First-principles data

r²SCAN predicts that hexagonal Zr4O2SbS in P-6m2 has a mean atomic volume of 16.2 Å³/atom.

PBEsol gives orthorhombic Al2S2Se in Immm a mean atomic volume of 19.0 Å³/atom.

PBEsol predicts that L12 FePt3 (-0.8% biaxial strain parallel to (001)) (remark: not the ground state) has a density of states N(E) averaged over approximately E_F ± 0.2 eV of 1.174 states/eV per atom, an average band velocity magnitude at E_F of 3.082 10⁵ m/s, a spin polarization near the Fermi level of -41.47 %, a largest single-site spin moment (m_max) of 3.255 μ_B, an E_strained − E_unstrained of 1.984 meV atom⁻¹ and an avg. in-plane stress (+ = tension) of -2.768 GPa. Measurements on unstrained FePt3 (Cu3Au type, Pm-3m) find an ordered moment of 3.3 μB (for Fe, atomically ordered, neutron diffraction).

PET-OMat-S (machine-learned potential) gives monoclinic Ga-Sn compound Ga4Sn in C2/m (remark: doubtful: it relaxed to a cell whose proportions differ from the given one's by over 8%; without LO-TO splitting) a highest phonon wavenumber at q = 0 (without LO–TO splitting) of 171 1/cm.

r²SCAN gives monoclinic Cu2Al2SeSTe2 in C2 a mean atomic volume of 23.5 Å³/atom.

rigid-ion Morse (force field) predicts that ilmenite-type ZnSiO3 in R-3 has a mean atomic volume of 9.1 Å³/atom. As measured, ZnSiO3 (C2/c) has a volume of 11.05 Å³/atom (diffraction).

PBEsol predicts that monoclinic ScSbO3 in C2/m has a mean atomic volume of 13.7 Å³/atom.

SevenNet-0 (machine-learned potential) predicts that rhombohedral Pb3Sn2S2Se3 in R3m (-1% biaxial strain parallel to (11-20)) has a mean atomic volume of 27.7 Å³/atom.

MACE-MPA-0 (machine-learned potential) gives monoclinic GePtO4 in P2/m (remark: doubtful) a minimum optical phonon frequency ω_min at the Γ point (imaginary modes negative) of 74.63 1/cm.

r²SCAN gives orthorhombic Cd5SSe3Te in Imm2 a minimum optical phonon frequency ω_min at the Γ point (imaginary modes negative) of 30.20 1/cm, a mean κ_lat (T = 300 K) of 4.275 W/mK and a mean κ_lat of the monoisotopic crystal at T = 300 K of 4.332 W/mK.

PBEsol gives tetragonal niobium cobalt germanide (NbCoGe) in P4/nmm a minimum optical phonon frequency ω_min at the Γ point (imaginary modes negative) of 119.9 1/cm.

r²SCAN predicts that tetragonal Ti-Ag-Zn-Cd compound TiAgZnCd in P4mm (in the unit cell of TiAgZnIn) has a density of states N(E) averaged over approximately E_F ± 0.2 eV of 0.702 states/eV per atom, an average band velocity magnitude at E_F of 4.114 10⁵ m/s, a ħω_p (directional average) of 4.752 eV, an intraband plasma energy for polarisation parallel to the basal plane of 4.840 eV, an ω_p ∥ c of 4.571 eV and an orientationally averaged ρλ figure of merit of 10.82 10⁻¹⁶ Ω m².

HSE06 gives MoSi2-type Ti2Pd (remark: without LO-TO splitting) a highest phonon wavenumber at q = 0 (without LO–TO splitting) of 325 1/cm.

SevenNet-l3i5 (machine-learned potential) gives monoclinic BaAu2SiTe3Se in Cm (in the unit cell of BaAg2SiTe3Se) a minimum optical phonon frequency ω_min at the Γ point (imaginary modes negative) of -27.05 1/cm.

OFR2 predicts that Cs2RbKH4 in Cmmm (remark: doubtful) has a m_e* of 0.51 mₑ.

HSE06 gives tetragonal strontium calcium sulfide (SrCa3S4) in P4/mmm (+1.5% uniaxial strain parallel to [110]) (remark: without LO-TO splitting) a highest phonon wavenumber at q = 0 (without LO–TO splitting) of 293 1/cm.